compound  symmetry  case  experiment  functional  remark  result
barium tetragermanate  P321, trigonal  O vacancy, Wyckoff position 6g (0.25, 0.51, 0.33), chemical potential limit giving the lowest defect formation energy  -  r2SCAN with HSE06 band edges  further charges may be stable  formation energy at the VBM for charge state +2 -4.88 eV; formation energy at the VBM for charge state +1 -1.70 eV; formation energy at the VBM for charge state 0 0.77 eV
HgCdTe2  R3m, rhombohedral  -  -  r2SCAN+rVV10  -  ΔEf -0.34 eV/atom
monoclinic gallium(III) oxide  -  pair made of substitutional S on the O site and substitutional S on the O site  -  HSE06 hybrid DFT  -  total magnetisation (charge state +2) 0 μB; total magnetisation (charge state 0) 0 μB
Ba3Ti2O7  I4/mmm  (100) surface, ending in Ba3Ti2O7 over Ba3Ti2O7, from the bulk band edges  -  HSE06 hybrid DFT  -  ionisation energy 5.28 eV
Ta2VO6  P42/mnm, tetragonal  -  -  r2SCAN+U  -  ΔEf -3.03 eV/atom
LaCuSe2  P21/c, monoclinic  La antisite on the Cu site  -  r2SCAN with HSE06 band edges  -  full width at half maximum of the emission band at 300 K for hole capture at charge +1 0.30 eV
Sr2Au2Bi(0 1 0) slab  Cmmm, orthorhombic  terminated by a half layer of Bi over Sr  -  r2SCAN+rVV10  -  tensile surface stress τ averaged over in-plane directions 0.6 N/m
Mg3VCl8  R-3m, rhombohedral  -  -  r2SCAN+U+rVV10  -  calculated energy gap 3.40 eV
wurtzite gallium(III) arsenide(10-10) slab  P63mc, hexagonal  terminated by GaAs over GaAs, from the bulk band edges  GaAs (cubic, F-43m): electron affinity = 4.07 eV  HSE06 hybrid DFT  -  electron affinity χ 3.85 eV
wurtzstannite Cu2HgGeS4  -  -  Cu2HgGeS4 (I-42m): volume = 19.84 Å³/atom (diffraction)  r2SCAN meta-GGA  -  mean atomic volume 19.9 A^3/atom
BaSr3O4  Cmmm, orthorhombic  substitutional Cl on the O site, lattice site 4i, frac. coords [0, 0.26, 0]  -  HSE06 hybrid DFT  -  (+/0) defect level above the top of the valence band 4.16 eV; (+/0) defect level below the bottom of the conduction band 0.01 eV
MgTiCo4(1 0 0) slab  F-43m, cubic  terminated by 2 Co over Ti  -  r2SCAN meta-GGA  -  work function Φ 4.32 eV